## ZrMnSb (zirconium manganese antimonide) (space group Pnma)
r²SCAN results
total DOS at the Fermi energy calculated with SOC: 0.52 per eV per atom

## ordered Hf$_{0.5}$Zr$_{0.5}$RhBi (space group Pm)
r²SCAN results
dE_g/dP: 53.4 meV/GPa
computed hydrostatic deformation potential of the gap (dE_g/dlnV): -7.29 eV
computed volume deformation potential of the minimum direct band gap: -7.29 eV
bulk modulus B: 136 GPa

## Cs$_2$H$_2$F (space group C2/m)
r²SCAN+rVV10 results
E$_f$: -1.23 eV/atom

## Ca$_2$FePt$_4$Ge$_3$ (calcium iron platinum germanide) (space group P$\bar{4}$m2)
r²SCAN results
free-carrier plasma frequency: 3.50 eV
root mean square (RMS) electron velocity on the Fermi surface: 3.84 ×10⁵ m/s
product of electrical resistivity ρ and carrier mean free path λ: 18.1 ×10⁻¹⁶ Ω m²
smallest intraband plasma frequency: 2.63 eV
ħω_p (max): 3.86 eV
ρλ along the most favorable axis: 14.5 ×10⁻¹⁶ Ω m²

## Mg$_4$Rh$_2$CuAu intermetallic (space group R$\bar{3}$m)
r²SCAN results
minimum Mg–Rh interatomic distance: 2.66 Å
minimum Mg–Cu interatomic distance: 2.67 Å
minimum Mg–Au interatomic distance: 2.73 Å

## sodium astatide (NaAt) (space group Fm$\bar{3}$m)
r²SCAN + spin-orbit coupling results
valence-band split-off energy: 3.23 eV
spin-orbit-induced spin splitting in the valence band: 0.00 meV
k-linear spin-splitting coefficient of the valence band: 0.00 eV Å
magnitude of the conduction-band spin splitting: 0.00 meV
coefficient α of the linear-in-k spin splitting in the conduction band: 0.00 eV Å

## Sc$_2$MnZn$_3$ intermetallic (space group P6$_3$/mmc)
r²SCAN results
magnetic moment per atom: 0.48 μB/atom

## LiCd$_2$AlTe$_4$ (lithium cadmium aluminum telluride) (space group I$\bar{4}$)
r²SCAN+rVV10 results
computed E$_g$^dir (with SOC): 1.73 eV

## In5Se (space group C2/m)
r²SCAN results
absorptive part of the interband relative permittivity at 0.5 eV: 51
absorptive part of the interband relative permittivity at 0.75 eV: 61
absorptive part of the interband relative permittivity at 1 eV: 60
absorptive part of the interband relative permittivity at 1.25 eV: 51
absorptive part of the interband relative permittivity at 1.5 eV: 36
absorptive part of the interband relative permittivity at 2 eV: 24

## NH$_4$MnBr$_3$ (space group P6$_3$)
HSE results
computed band gap: 4.70 eV

## Ta$_3$SeBr$_6$Cl (space group P3m1)
r²SCAN+rVV10 shifted to the HSE06 gap results
refractive index n (λ → ∞): 2.59
optical dielectric constant: 6.68
optical constant n at 589 nm: 2.47
optical birefringence (λ → ∞): 0.317
birefringence (λ = 589 nm): 0.397
photon energy at which the direct absorption coefficient reaches 1 μm⁻¹: 1.53 eV

## Cu3B7O13Br (space group F-43c)
r²SCAN results
average volume per atom: 8.9 Å³/atom
experimental value: volume = 8.90 Å³/atom (diffraction)

## Ca2NiMnCm2O8 (space group Cm)
r²SCAN+U results
CBM effective mass: 6.50 m₀

## SrRhO$_3$ (strontium rhodium oxide) (space group Cmcm)
r²SCAN results
G: 84.9 GPa
Young's modulus: 218 GPa
Poisson coefficient: 0.28
mass density: 6.55 g/cm^3
bulk modulus B: 163 GPa
universal anisotropy: 0.42

## Sc2Ni2Zn3 (space group C2/m)
r²SCAN results
absorption cross section per unit volume of a small sphere in water from 400 to 700 nm: 18 μm²/μm³
absorption cross section per unit volume of a small sphere in water from 700 to 1350 nm: 5.1 μm²/μm³

## Co$_4$Pd$_2$Pt intermetallic (space group Cmmm)
r²SCAN results
average volume per atom: 13.0 Å³/atom

## SrMgSi (space group Pnma)
r²SCAN results
electron DOS effective mass: 0.61 m₀
conduction band effective density of states N$_c$ at room temperature: 1.2e+19 cm⁻³
ΔE to next CB: 0.29 eV
hole effective mass m$_h$*: 0.43 m₀
hole density-of-states effective mass: 0.64 m₀
effective density of states at the valence band edge at room temperature: 1.3e+19 cm⁻³

## La$_3$AgIn$_{12}$ intermetallic (space group P4/mmm)
r²SCAN results
La 5d projected DOS at the Fermi level (states/eV per La atom): 0.43
La 4f projected DOS at the Fermi level (states/eV per La atom): 0.10
Ag 4d projected DOS at the Fermi level (states/eV per Ag atom): 0.044
In 5s projected DOS at the Fermi level (states/eV per In atom): 0.076
In 5p projected DOS at the Fermi level (states/eV per In atom): 0.23

## Co$_4$Ir$_3$ intermetallic (space group I4/mmm)
r²SCAN results
resistivity–mean free path product along the worst axis: 26.2 ×10⁻¹⁶ Ω m²

## K$_4$CdV$_5$O$_{15}$Cl (space group P4)
r²SCAN results
electron DOS effective mass: 10 m₀
conduction band effective density of states N$_c$ at room temperature: 8.1e+20 cm⁻³
ΔE to next CB: 1.02 eV
hole effective mass m$_h$*: 4.9 m₀
hole density-of-states effective mass: 9.2 m₀
effective density of states at the valence band edge at room temperature: 7e+20 cm⁻³

## ScZr$_3$Pd$_4$ intermetallic (space group I4/mmm)
r²SCAN results
Sc 3d projected DOS at the Fermi level (states/eV per Sc atom): 0.58
Zr 4d projected DOS at the Fermi level (states/eV per Zr atom): 1.25
Pd 4d projected DOS at the Fermi level (states/eV per Pd atom): 0.25

## CsCdAsSe3 (space group P21/c)
r²SCAN+rVV10 results
energy separation ΔE to the next valence band: 0.00 eV

## La$_6$Ni$_6$P$_{17}$ (lanthanum nickel phosphide) (space group I$\bar{4}$3m)
r²SCAN results
La 5d PDOS per atom integrated over occupied states: 2.0
mean energy of the filled lanthanum 5d states measured from the Fermi level: -3.21 eV
La 4f PDOS per atom integrated over occupied states: 0.2
mean energy of the filled lanthanum 4f states measured from the Fermi level: -1.87 eV
Ni 3d PDOS per atom integrated over occupied states: 8.8
mean energy of the filled nickel 3d states measured from the Fermi level: -2.37 eV

## SrMgI$_4$ (strontium magnesium iodide) (space group P2/m)
r²SCAN shifted to the HSE06 gap + spin-orbit coupling results
photon energy at which the direct absorption coefficient reaches 1 μm⁻¹: 3.91 eV
computed absorption threshold measured from the band-gap energy: 0.21 eV
photon energy at which the direct absorption coefficient reaches 10 μm⁻¹: 4.82 eV
α$_{dir}$(589 nm): 0.00 per μm
maximum theoretical PV efficiency for a 0.5-micrometer-thick absorber (direct absorption only): 0.2 %